[GW (G0W0 from PBE)] A-type yttrium oxide, pressure: 2.5 GPa: calculated bandgap = 5.81 eV; vs measured: Y2O3 (Ia-3) at ambient pressure: band gap = 5.6 eV (approximate)
[r2SCAN] Ba2OsGaO6 (Fm-3m) (remark: not the ground state): volume per atom = 12.8 Å³/atom
[r2SCAN] barium aluminum tantalate (P4/mmm), (001) biaxial strain, ε = +1% (remark: doubtful): reciprocal of the direction-averaged inverse hole effective mass = 1.394 m_e
[PET-OMat-S (machine-learned potential)] IrCo2Ni (P4/mmm) (remark: not the ground state): Voigt–Reuss–Hill shear modulus = 112.5 GPa, isotropic Young's modulus in the Voigt–Reuss–Hill (VRH) scheme = 271.7 GPa, elastic stiffness coefficient c11 = 343.0 GPa, elastic stiffness coefficient c12 = 35.28 GPa, elastic stiffness coefficient c13 = 108.8 GPa, elastic stiffness coefficient c33 = 208.9 GPa
[PBE+D3(BJ)] Bi2TeSe (P3m1), -1.5% uniaxial strain along [1-100]: E(ε) − E(0) = 1.095 meV/atom, stress along the uniaxial loading direction (positive for tension) = -0.751 GPa
[PBE] PdCoNi2 (F-43m): volume per atom = 12.3 Å³/atom
[PBE] Rb2MnTe2 (Ibam): volume per atom = 41.0 Å³/atom; vs measured: volume = 39.08 Å³/atom (diffraction)
[PBE0@PBE] SnZnO2 (P4mm): calculated bandgap = 2.88 eV
[WC] β-quartz silica: volume per atom = 13.7 Å³/atom; vs measured: volume = 13.23 Å³/atom (diffraction)
[PBEsol] K2LiSbI6 (Fm-3m): reciprocal of the direction-averaged inverse hole effective mass = 0.729 m_e
[PET-OMat-S (machine-learned potential)] HgZn2SeTe2 (P3m1), (0001) biaxial strain, ε = -3.6%: min. optical phonon freq. at Γ (imag. as negative) = 21.65 cm^-1
[r2SCAN] Pt3Cd (Pm-3m): volume per atom = 16.2 Å³/atom
[PBE+D2] MgCdS2 (P3m1), [1-100] axis strained uniaxially by +1%: calculated bandgap = 1.89 eV
[PBE+D3(BJ)] P-copper tungsten sulfide, (001) biaxial strain, ε = -3%: static k value = 7.1
[PBEsol] AgGaSeTe (Cc), (001) biaxial strain, ε = +2.4%: cell parameter a = 8.824 Å, lattice constant b = 8.824 Å, lattice parameter c = 7.048 Å, crystallographic density Dx = 5.845 g/cm^3, average distance from each atom to its closest neighbor = 2.538 Å, min. Se–1NN distance = 2.448 Å
[PBE+D3(BJ)] Zn2STe (P3m1): min. optical phonon freq. at Γ (imag. as negative) = 45.67 cm^-1